[DFT (PBEsol)] hexagonal ZrO: volume = 12.6 Å³/atom [expt.: ZrO (Fm-3m): volume = 12.33 Å³/atom (diffraction)]
[optB88-vdW] Nb2PtPd (P4/mmm): volume = 16.4 Å³/atom
[PET-OMat-S (machine-learned potential)] alpha-SnS, -0.75% (001) biaxial strain: volume = 25.6 Å³/atom [expt.: unstrained SnS (Pnma): volume = 24.31 Å³/atom (diffraction)]
[DFT (PBEsol)] NbV₂RuN₄ (#156): volume = 9.3 Å³/atom
[hybrid DFT (HSE06)] Zn2AlPN4 (I-4): volume = 10.4 Å³/atom
[DFT (PBEsol)] BaSrAg₂P₂ (#164), -1.2% (0001) biaxial strain: volume = 23.6 Å³/atom
[hybrid DFT (HSE06)] InAlPAs (#8): volume = 24.2 Å³/atom
[DFT (LDA)] L12 NbRu₃ (#221), uniaxial [001] strain of +2%: volume = 14.1 Å³/atom
[DFT (LDA)] orthorhombic MgSiN₂: volume = 10.4 Å³/atom
[r²SCAN+rVV10] KVOBr₃Cl (#1): volume = 25.0 Å³/atom
[DFT (r2SCAN)] Si₅C₃ (#160), uniaxial [0001] strain of +1%: volume = 12.5 Å³/atom
[DFT (r2SCAN)] Au3NbTe4 (P-43m), -2% biaxial strain in the (110) plane: volume = 30.2 Å³/atom
[DFT (PBEsol)] Co₄Ti₃Mn (#229): volume = 12.3 Å³/atom
[PET-OMAD-S+D3(BJ) (machine-learned potential)] HfSnS₄ (#164): volume = 20.7 Å³/atom
[DFT (r2SCAN)] Sr3PbO4 (Amm2): volume = 17.4 Å³/atom
[DFT (r2SCAN)] CaPbF₆ (#225), under an applied pressure of 4 GPa: volume = 18.9 Å³/atom
[HSEsol] CoNi₃Pd₂ (#156): volume = 12.3 Å³/atom
[DFT (PBEsol)] D03 Fe₃Si, uniaxial [001] strain of -0.8%: volume = 10.5 Å³/atom [expt.: unstrained Fe3Si (Fm-3m): volume = 11.24 Å³/atom (diffraction)]
[DFT (PBEsol)] NaCl-type BaSe: volume = 35.4 Å³/atom [expt.: volume = 35.94 Å³/atom (diffraction)]
[DFT (PBEsol)] CuHg₂InSe₄ (#82): volume = 26.3 Å³/atom
[AM05] MgZn₃S₃Se (#160): volume = 21.0 Å³/atom
[r²SCAN0] NaY₂AgSe₄ (#10), uniaxial [010] strain of -2%: volume = 24.4 Å³/atom
[hybrid DFT (HSE06)] MoZnB₄ (#71): volume = 8.8 Å³/atom
[DFT (r2SCAN)] Mg₂GeSn (#139): volume = 21.1 Å³/atom
[DFT (r2SCAN)] AgCuGa2 (Pmm2): volume = 15.3 Å³/atom
[PET-OMAD-S (machine-learned potential)] NaSrP (#189): volume = 24.7 Å³/atom
[GAM] RuAl₂ (#139), uniaxial [110] strain of -2.25%: volume = 13.5 Å³/atom
[rVV10] TiSTe (#164): volume = 23.3 Å³/atom
[PET-OMat-S (machine-learned potential)] Ba₄CaTe₅ (#139), +1.6% (110) biaxial strain: volume = 43.6 Å³/atom
[hybrid DFT (HSE06)] PdNiGe (#129): volume = 13.4 Å³/atom
[DFT (r2SCAN)] B₂PAs (#122), -0.8% (100) biaxial strain: volume = 12.5 Å³/atom
[SevenNet-l3i5 (machine-learned potential)] Ti₃Ir₂ZnGaAl₂ (#38): volume = 15.4 Å³/atom